First-principles data

| crystal | symmetry | theory | ΔHf [eV atom⁻¹] | observed |
|---|---|---|---|---|
| orthorhombic Hf2Ge3Se | #63 | r2SCAN+rVV10 | -0.80 | - |
| orthorhombic GdSAt | #59 | r2SCAN+rVV10 | -1.91 | - |
| BaScGe | I4/mmm | PBE | -0.57 | - |
| NaGe2N3 | Cc | r2SCAN | -0.22 | - |
| hexagonal barium gold silicide (BaAuSi) | #194 | r2SCAN+rVV10 | -0.65 | - |
| Li3AgCl4 | R3m | r2SCAN | -1.64 | - |
| rhombohedral platinum thallium boride (Pt6Tl4B) | #166 | r2SCAN | -0.18 | - |
| trigonal lithium zirconium nitride (Li2ZrN2) | #164 | r2SCAN+rVV10 | -1.35 | - |
| cubic cobalt sulfide (Co2S) | #225 | PBE | -0.19 | - |
| tetragonal LiCdPO4 | #82 | r2SCAN+rVV10 | -2.19 | - |
| trigonal yttrium gallium bromide (Y2GaBr) | #164 | r2SCAN | -0.87 | - |
| rhombohedral rubidium scandium oxide (RbScO2) | #166 | r2SCAN | -2.93 | - |
| tetragonal TlAlSi2P4 | #111 | r2SCAN+rVV10 | 0.06 | - |
| cubic indium tantalum selenide (In3TaSe4) | #217 | r2SCAN+rVV10 | -0.53 | - |
| monoclinic InSBr | #11 | r2SCAN+rVV10 | -0.85 | - |
| monoclinic AlSi38BC38N2 | #6 | r2SCAN | -0.32 | - |
| orthorhombic barium silver scandium telluride (BaAgScTe3) | #63 | r2SCAN+rVV10 | -1.35 | - |
| monazite-type LaAsO4 | #14 | r2SCAN+rVV10 | -2.66 | formation enthalpy -1556.9 kJ/mol (298 K) |
| monoclinic NpAsTe | #11 | r2SCAN | -1.17 | - |
| trigonal strontium bismuth sulfide (Sr2Bi2S5) | #164 | r2SCAN+rVV10 | -1.31 | - |
| B1 LuS | - | r2SCAN+rVV10 | -2.12 | formation enthalpy -416.6 kJ/mol, or -2.159 eV/atom (powder, 298 K, Knudsen effusion mass spectrometry with Gibbs-Duhem integration) |
| AgSnSb2Te5 | P3m1 | r2SCAN+rVV10 | -0.09 | - |
| tetragonal Li-Pt-Ga compound LiPt4Ga3 | #123 | PBE | -0.63 | - |
| orthorhombic Pa-Al compound PaAl4 | #65 | r2SCAN | -0.13 | - |
| orthorhombic La-Ti-Rh compound LaTi2Rh | #63 | r2SCAN | -0.44 | - |
| tetragonal Ca-Hf-Pd compound CaHfPd2 | #123 | r2SCAN | -0.71 | - |
| rhombohedral CaSn(BO3)2 | #148 | PBEsol | -2.48 | - |
| beta-PrZnPO | R-3m | r2SCAN | -2.00 | - |
| scheelite-type HfSiO4 | I41/a | LDA | -3.51 | HfSiO4 (I41/amd): formation enthalpy -3.542 eV/atom (powder, 298 K, drop solution calorimetry) |
| tetragonal ZrSiO4 | #141 | r2SCAN+rVV10 | -3.48 | formation enthalpy -2033.4 kJ/mol, or -3.5125 eV/atom (zircon) |
| monoclinic Ca2P2Se6 | #14 | r2SCAN+rVV10 | -1.06 | - |
| tetragonal calcium ruthenium silicide (CaRu2Si2) | #139 | r2SCAN | -0.79 | - |